| Compound | Symmetry | Theory | Volume [Å³/atom] | experiment |
|---|---|---|---|---|
| ZnInON | Pca2₁ | r2SCAN+rVV10 | 14 | - |
| Cu₂WO₄ | I4₁/amd | r²SCAN | 15 | Cu2WO4 (P1): volume = 12.58 Å³/atom (diffraction) |